DFT results

r2SCAN meta-GGA gives Ce₂N in R3̄m, No. 166 a largest atomic moment of 0.96 μB, a magnetisation of 0.00 T, a size of the spin polarisation at Fermi level of 0.00 % and a lead of parallel spins over the best other order of -8 meV per magnetic atom.
r2SCAN meta-GGA gives Cr₂S₇Ta₂ in P3, No. 143 a largest atomic moment of 2.66 μB, a magnetisation of 0.11 T, a size of the spin polarisation at Fermi level of 84 % and a lead of parallel spins over the best other order of -9 meV per magnetic atom.
Measurements on CrTe2 (P-3m1) find a saturation moment per atom of 0.5667 μB. r2SCAN+D4 predicts that 1T-CrTe2 in P-3m1 (remark: the magnetic order is undecided) has a largest atomic moment of 2.96 μB, a magnetisation of 0.38 T, a size of the spin polarisation at Fermi level of 29 % and a lead of parallel spins over the best other order of 2 meV per magnetic atom.
r2SCAN meta-GGA gives NbV2O6 in P42/mnm a largest atomic moment of 1.17 μB, a magnetisation of 0.37 T and a size of the spin polarisation at Fermi level of 100 %.
r2SCAN meta-GGA predicts that Mn5Si in C2/m has a largest atomic moment of 3.54 μB, a magnetisation of 0.00 T and a size of the spin polarisation at Fermi level of 0.00 %.
HSE06 hybrid DFT predicts that Al₃O₆V in R3, No. 146 has a largest atomic moment of 1.52 μB, a magnetisation of 0.00 T and a lead of parallel spins over the best other order of -2 meV per magnetic atom.
r2SCAN meta-GGA predicts that Fe₆MoSn₄ in I4/mmm, No. 139 has a largest atomic moment of 2.85 μB, a magnetisation of 0.00 T, a size of the spin polarisation at Fermi level of 0.00 % and a lead of parallel spins over the best other order of -8 meV per magnetic atom.
r2SCAN meta-GGA gives Ni₈TiZn₃ in Pmma, No. 51 (remark: the magnetic order is undecided) a largest atomic moment of 0.25 μB, a magnetisation of 0.06 T, a size of the spin polarisation at Fermi level of 29 % and a lead of parallel spins over the best other order of 0.4 meV per magnetic atom.
r2SCAN meta-GGA predicts that Y6N7 in P4/mmm (remark: the magnetic order is undecided) has a largest atomic moment of 0.18 μB, a magnetisation of 0.06 T, a size of the spin polarisation at Fermi level of 41 % and a lead of parallel spins over the best other order of 0.0 meV per magnetic atom.
r2SCAN meta-GGA gives Al₅Nb₆Zr in P6/mmm, No. 191 (remark: the magnetic order is undecided) a largest atomic moment of 0.24 μB, a magnetisation of 0.00 T, a size of the spin polarisation at Fermi level of 0.00 % and a lead of parallel spins over the best other order of -1 meV per magnetic atom.
r2SCAN meta-GGA predicts that Cr₆CuGd₄O₂₄ in P1, No. 1 (remark: the magnetic order is undecided) has a largest atomic moment of 6.89 μB, a magnetisation of 0.77 T and a lead of parallel spins over the best other order of 0.3 meV per magnetic atom.
r2SCAN meta-GGA gives C₅Ta₄ in I4/m, No. 87 (remark: the magnetic order is undecided) a largest atomic moment of 0.23 μB, a magnetisation of 0.00 T, a size of the spin polarisation at Fermi level of 0.00 % and a lead of parallel spins over the best other order of -4 meV per magnetic atom.